r2SCAN gives BaMnPSb (space group P4/nmm, #129) a net magnetization of 0.00 Bohr magnetons per atom. r2SCAN gives Co7Mn4Si6 (space group Im-3m, #229) a mass density of 6.67 g/cm³, an energy above the convex hull of competing phases of 123 meV atom⁻¹, an atomisation energy per atom of 4.70 eV atom⁻¹ and a density of states at the Fermi level of 0.65 per eV per atom. HSE06 predicts that O2Rb2 (space group I41/amd, #141) has a calculated smallest direct gap of 1.63 eV. r2SCAN+U gives MnNbO6W (space group P42nm, #102) a maximum atomic magnetic moment μ_max of 4.11 μ_B, a saturation magnetic polarisation Js of 0.00 T and a ferromagnetic stabilization energy relative to the lowest competing magnetic order of -23 meV per magnetic atom. r2SCAN gives K3O9Rb6Rh2 (space group P-1, #2) a formation energy per atom of -1.18 eV atom⁻¹. r2SCAN+rVV10 predicts that CuFeI4 (space group I222, #23) has a mass density of 5.00 g/cm³, an energy above the convex hull of competing phases of -40 meV atom⁻¹ and an atomisation energy per atom of 2.79 eV atom⁻¹. r2SCAN+rVV10 gives AgCdTe3Y (space group R3m, #160) a net magnetization of 0.00 Bohr magnetons per atom. r2SCAN gives Fe5Ir3 (space group Im-3m) a formation energy per atom of -0.17 eV atom⁻¹. r2SCAN gives GeLi2O3 (space group Imm2, #44) a net magnetization of 0.00 Bohr magnetons per atom. r2SCAN+rVV10 gives ThMnSbN (space group P4/nmm) a thermal pressure coefficient at 300 K (r2SCAN) of 2.00 MPa/K. r2SCAN gives Bi9In9Pb2 (space group R3m, #160) a net magnetization of 0.00 Bohr magnetons per atom. HSEsol gives Al2CuN4P (space group I-4, #82) a calculated band gap Eg of 3.70 eV. r2SCAN gives HfNb4Be2P (space group I4/mcm) a formation energy per atom of -0.44 eV atom⁻¹. PBE predicts that Li2S3Zr (space group C2/m, #12) has a net magnetization of 0.00 Bohr magnetons per atom. HSE06 with spin-orbit coupling gives B3BiO6 (space group C2, #5) a bandgap calculated using HSE06 with SOC of 4.78 eV, a VBM spin splitting (HSE06) of 52 meV, a Rashba parameter at the valence band maximum (HSE06) of 0.44 eV Å, a proportion of spin along one axis at the top of the valence band (HSE06 functional) of 100 %, an overall weight of one spin axis in the VB-edge spin texture with the HSE06 hybrid functional of 100 % and a spin splitting at the bottom of the conduction band with the HSE06 hybrid functional of 108 meV. As measured, B3BiO6 (C2) has a band gap of 4.55 eV (single crystal). PBE predicts that Al3C4HfTa (space group P-6m2, #187) has a G-modulus of 148.1 GPa and a Young's modulus of 358 GPa. PBE gives Ni5PtTi2 (space group I4/mmm, #139) a mass density of 9.73 g/cm³, an energy above the convex hull of competing phases of 16 meV atom⁻¹, an atomisation energy per atom of 5.54 eV atom⁻¹ and a density of states at the Fermi level of 0.24 per eV per atom. r2SCAN predicts that Y2Hf2O7 (space group Ama2) has a formation energy per atom of -3.83 eV atom⁻¹. r2SCAN gives Ge3SiZr5 (space group P63/mcm, #193) a net magnetization of 0.00 Bohr magnetons per atom. HSEsol gives KNbS3 (space group Cmcm, #63) a calculated smallest direct gap of 1.15 eV, a mass density of 2.85 g/cm³ and an energy above the convex hull of competing phases of 88 meV atom⁻¹. r2SCAN+rVV10 gives Br4H8N2 (space group I4/mmm, #139) an atomic volume of 16.6 Å3/atom. r2SCAN predicts that LiGeP (space group P63mc) has a formation energy per atom of -0.35 eV atom⁻¹. r2SCAN+rVV10 predicts that AsClHg3Se4 (space group P63mc, #186) has a formation energy per atom of -0.35 eV atom⁻¹. PBEsol+DMFT at 600 K with a fixed double counting predicts that Co4H (space group P-3m1, #164) (double counting: fixed, kelvin: 600) has a share of the density of states projected onto magnetic ions at the poorer gap edge in dynamical mean-field theory (0 if there is no gap or a wide band sets it) of 0.0 %. r2SCAN+U gives Cs2F6MnRb (space group I4/mmm, #139) (remark: the magnetic order is undecided) a net magnetization of 0.40 Bohr magnetons per atom. r2SCAN+rVV10 gives CrTaCl7 (space group P42/mmc) a maximum spin polarization of the current over all directions of 0.0 %, a max. AM spin splitting of 0.00 eV, a mean altermagnetic band splitting of 0.000 eV and an altermagnetic (AM) stabilisation energy ΔE = min(E_non-AM) − min(EAM) of -83.1 meV per magnetic atom. r2SCAN predicts that FePd3 (space group Pmmn, #59) has a mass density of 10.83 g/cm³, an atomisation energy per atom of 4.39 eV atom⁻¹ and a density of states at the Fermi level of 0.414 per eV per atom. r2SCAN gives gamma-Ga (space group Cmcm, #63) a calculated band gap Eg of 0.00 eV. In the lab, Ga (Cmce) shows a band gap of 0 eV (a metal, no gap). PBEsol+DMFT at 600 K, paramagnetic gives Cu3Mn4O12Th (space group Im-3, #204) (double counting: following, kelvin: 600) a calculated paramagnetic-phase band gap from dynamical mean-field theory of 0.0 eV, a mass enhancement m*/m from DFT+DMFT of 4.2, a Sommerfeld constant per formula unit calculated within DMFT of 309.4 mJ/(mol K²), a largest screened local moment along one axis from paramagnetic DMFT of 2.8 μ_B and a largest unscreened (instantaneous) local moment along one axis within DMFT of 3.04 μ_B. PBE gives Cu3La5O11 (space group P4/mmm, #123) a maximum atomic magnetic moment μ_max of 0.24 μ_B, a saturation magnetic polarisation Js of 0.00 T, a Fermi-level spin polarization magnitude of 0.0 % and a ferromagnetic stabilization energy relative to the lowest competing magnetic order of -3.4 meV per magnetic atom. r2SCAN+rVV10 gives PtTe2I6 (space group P-1) a mass density of 5.92 g/cm³, an energy above the convex hull of competing phases of 28 meV atom⁻¹ and an atomisation energy per atom of 2.37 eV atom⁻¹. r2SCAN+U fit to orders predicts that Cs3I7Ni2 (space group I4/mmm, #139) (transition: Néel) has a MFA antiferromagnetic transition temperature T_N by energy-mapping analysis of 430 K, a paramagnetic Curie temperature θp by total-energy mapping of magnetic orders of -583 K, a magnon bandwidth from energy mapping of 109 meV and a spin-wave velocity (total-energy mapping) of 63.2 km s⁻¹.